DFT results

hcp copper (P6<sub>3</sub>/mmc); SevenNet-0 (machine-learned potential) (remark: without LO-TO splitting); highest-frequency Γ mode without LO–TO splitting 237 cm⁻¹
HfV<sub>3</sub>N<sub>4</sub> (Pm-3m); WC; volume 9.4 Å3/atom
zirconium oxysulfide (P-4m2); DFT (LDA); volume 18.0 Å3/atom [measured: ZrOS (P213): volume = 15.40 Å³/atom (diffraction)]
W3PtS2Se6 (P3m1); DFT-PBE (remark: doubtful: it includes the strain energy of another functional's geometry); enthalpy of formation -0.41 eV per atom
In<sub>2</sub>Ga<sub>3</sub>AlN<sub>6</sub> (P3m1); GFN1-xTB (tight binding); C<sub>44</sub> 34.30 GPa; polycrystalline Poisson's ratio ν (Hill average) 0.301; empirically estimated Vickers hardness 6.240 GPa; speed of sound (longitudinal, polycrystalline) 5.209 km/s; polycrystalline shear wave velocity 2.781 km/s; Debye temperature derived from elastic moduli 381.6 K
ordered InP<sub>0.25</sub>As<sub>0.75</sub> (Amm2); B3LYP; calculated band gap E<sub>g</sub> 0.86 eV
CoNiCu2 (Pmm2), -1% uniaxial strain along [100]; MACE-MPA-0 (machine-learned potential); energy relative to the unstrained structure 0.695 meV/atom; σ (uniaxial, tension positive) -1.993 GPa
Ta<sub>2</sub>S<sub>5</sub> (Pmm2); DFT-PBE; near-Fermi-level density of states (DOS, window half-width ≈ 0.4 eV) 0.309 states/eV per atom
Sb2STe2, sheet, -0.75% biaxial strain in its plane; DFT-PBEsol; mean nearest-neighbour distance 2.879 angstrom; separation of the outermost nuclei along the surface normal 7.155 angstrom; shortest bond length from Sb to its first coordination sphere 2.682 angstrom; distance from Sb to its farthest first-shell neighbor 3.123 angstrom
CoPS3 (C2/m); rVV10; enthalpy of formation -0.34 eV per atom
ZrTi<sub>2</sub>VC<sub>4</sub> (Pmmm), (001) plane strained biaxially by -3.6%; DFT-PBE; distance from Ti to its farthest first-shell neighbor 2.224 angstrom; strain along the (001) plane normal 2.116 %
Pb3ZrTi2O9 (Pmm2), -1% biaxial strain in the (001) plane; GLLB-SC (remark: doubtful); hole effective mass m<sub>h</sub>* harmonically averaged over directions 0.607 m0
cubic zinc(II) sulfide; SCAN (remark: doubtful; without LO-TO splitting); highest-frequency Γ mode without LO–TO splitting 258 cm⁻¹ [measured: highest zone-centre phonon = 278 cm⁻¹ (at 16 K, by Raman scattering)]
GeI2, sheet; MS2; E<sub>vac</sub> − E<sub>CBM</sub> 3.65 eV
ordered MoS<sub>1.5</sub>Se<sub>0.5</sub> (P3m1), with the lattice vectors of Nb<sub>2</sub>S<sub>3</sub>Se; rev-vdW-DF2 (remark: doubtful: the gap is so narrow that the bands may be crossed or inverted); calculated direct band gap 0.853 eV
wurtzite indium(III) phosphide, +3% axial strain in the [0001] direction; DFT-PBEsol; volume 25.7 Å3/atom [measured: unstrained InP (F-43m): volume = 25.27 Å³/atom (diffraction)]
ScSr<sub>2</sub>VO<sub>6</sub> (P4/mmm), external pressure of 2 GPa; DFT-PBEsol; near-Fermi-level density of states (DOS, window half-width ≈ 0.2 eV) 0.112 states/eV per atom
GeSi15 (P3m1), +1.2% shear strain between [0001] and [11-20]; DFT-PBEsol (remark: doubtful: the gap is so narrow that the bands may be inverted); average electron effective mass 0.28 m0
BaCo9As3P2 (P63/mmc); DFT-PBE; lattice constant a 6.850 angstrom; unit-cell edge length c 10.20 angstrom
ordered Mg<sub>0.5</sub>Zn<sub>0.5</sub>S (Cm); DFT-PBEsol; enthalpy of formation -1.11 eV per atom
scandium mononitride (P-6m2); PET-OMAD-S (machine-learned potential); energy relative to the rock-salt phase 551.5 meV/atom
PtSe (F-43m); PET-MAD-S 1.6 (machine-learned potential); volume 22.4 Å3/atom
ZrCl3 (P-31m); PBE+D3(BJ); volume 24.1 Å3/atom [measured: ZrCl3 (C2/m): volume = 40.84 Å³/atom (diffraction)]
ordered Ga<sub>0.8</sub>Al<sub>0.2</sub>P (Imm2), (010) plane strained biaxially by -1.5%; PET-OMat-S (machine-learned potential); volume 20.4 Å3/atom